Computed values

Ti4O5 (space group I4/m) by r²SCAN (remark: without LO-TO splitting) -> highest zone-center phonon frequency 605 cm-1
In₇As₂Sb₅ (space group R3m) by MACE-MPA-0+D3(BJ) (machine-learned potential) (remark: without LO-TO splitting) -> highest zone-center phonon frequency 204 cm-1
RbNaSn₂Cl₆ (space group R3), constrained to the KNaSn₂Cl₆ lattice by GGA-PBEsol (remark: without LO-TO splitting) -> highest zone-center phonon frequency 242 cm-1
CuAu-ordered copper aluminum diselenide, ε_[110] = +0.8%, uniaxial by rVV10 (remark: without LO-TO splitting) -> highest zone-center phonon frequency 352 cm-1
Ta2RhAl3 (space group P63/mmc) by GGA-PBEsol (remark: without LO-TO splitting) -> highest zone-center phonon frequency 535 cm-1
VCrIr₃Mn₃ (space group P6̄m2), ε_[112̄0] = -2%, uniaxial by r²SCAN (remark: without LO-TO splitting) -> highest zone-center phonon frequency 285 cm-1
quaternary Heusler MnCoNiSn (space group F-43m), +0.5% biaxial strain in the (001) plane by MACE-MPA-0 (machine-learned potential) (remark: without LO-TO splitting) -> highest zone-center phonon frequency 203 cm-1
GaAl₂BAs₄ (space group P3m1), constrained to the GaAl₂BP₄ lattice by r²SCAN (remark: without LO-TO splitting) -> highest zone-center phonon frequency 690 cm-1
Ca₂Ge₂PAs₃ (space group C2) by GGA-PBEsol (remark: without LO-TO splitting) -> highest zone-center phonon frequency 379 cm-1
Ca2SnF8 (space group C2/m), +2.25% shear strain between [010] and [001] by r²SCAN (remark: without LO-TO splitting) -> highest zone-center phonon frequency 626 cm-1
Sn2GeSi9 (space group P3m1), +2.4% uniaxial strain along [0001] by SevenNet-l3i5 (machine-learned potential) (remark: without LO-TO splitting) -> highest zone-center phonon frequency 433 cm-1
V₂WTi₂ (space group R3̄m) by GGA-PBEsol (remark: without LO-TO splitting) -> highest zone-center phonon frequency 258 cm-1
ordered Ta₀.₂₅Nb₀.₇₅S₂ (space group C2/m) by r²SCAN+D3(BJ) (remark: without LO-TO splitting) -> highest zone-center phonon frequency 397 cm-1
CaLaPtCu (space group P3m1) by PET-OMat-S (machine-learned potential) (remark: without LO-TO splitting) -> highest zone-center phonon frequency 195 cm-1
Sr2NbO4 (space group I4/mmm), at 5 GPa by HISS (remark: without LO-TO splitting) -> highest zone-center phonon frequency 681 cm-1
Zr₃SnO₈ (space group P4̄3m) by rigid-ion Morse (force field) (remark: without LO-TO splitting) -> highest zone-center phonon frequency 895 cm-1
La₂Rh₃Au (space group R3̄m) by MACE-MPA-0 (machine-learned potential) (remark: without LO-TO splitting) -> highest zone-center phonon frequency 200 cm-1
ZnWO4 (space group P2/c) by GGA-PBEsol (remark: without LO-TO splitting) -> highest zone-center phonon frequency 880 cm-1; vs experiment: highest zone-centre phonon = 906 cm⁻¹ (Raman spectroscopy)
SrMg2InSn (space group I4mm), +1.8% shear strain between [110] and [001] by GGA-PBEsol (remark: without LO-TO splitting) -> highest zone-center phonon frequency 237 cm-1
LiAgCdSiSe₃Te (space group P1) by GGA-PBEsol (remark: without LO-TO splitting) -> highest zone-center phonon frequency 410 cm-1
NaVCl₆ (space group R3̄) by r²SCAN (remark: without LO-TO splitting) -> highest zone-center phonon frequency 345 cm-1
ordered Zr₀.₅Ti₀.₅S₃ (space group Pm) by PET-OMat-S+D3(BJ) (machine-learned potential) (remark: without LO-TO splitting) -> highest zone-center phonon frequency 550 cm-1
AsF3 (space group Ama2) by rVV10 (remark: without LO-TO splitting) -> highest zone-center phonon frequency 624 cm-1
TaNb₂TiC₄ (space group P3m1) by PET-OMat-S (machine-learned potential) (remark: without LO-TO splitting) -> highest zone-center phonon frequency 616 cm-1
KTlSr₂Br₆ (space group R3) by HSE (remark: without LO-TO splitting) -> highest zone-center phonon frequency 140 cm-1
In₃As₂ (space group R3̄m), constrained to the Sc₃As₂ lattice by r²SCAN (remark: without LO-TO splitting) -> highest zone-center phonon frequency 162 cm-1
Al₅P₂AsSb₂ (space group R3m), constrained to the Ga₅P₂AsSb₂ lattice by r²SCAN (remark: without LO-TO splitting) -> highest zone-center phonon frequency 448 cm-1
Sn3Ge3Si4 (space group R3m) by r²SCAN (remark: without LO-TO splitting) -> highest zone-center phonon frequency 418 cm-1
Ca₂MgS₃ (space group P3̄m1) by r²SCAN (remark: without LO-TO splitting) -> highest zone-center phonon frequency 348 cm-1
LiYSe2 (space group I41/amd), on the lattice of LiYS2 by HSE (remark: without LO-TO splitting) -> highest zone-center phonon frequency 259 cm-1
Mo₂NiRh (space group Pmm2) by GGA-PBEsol (remark: without LO-TO splitting) -> highest zone-center phonon frequency 245 cm-1
B11 TiAg (space group P4/nmm) by GGA-PBEsol (remark: without LO-TO splitting) -> highest zone-center phonon frequency 307 cm-1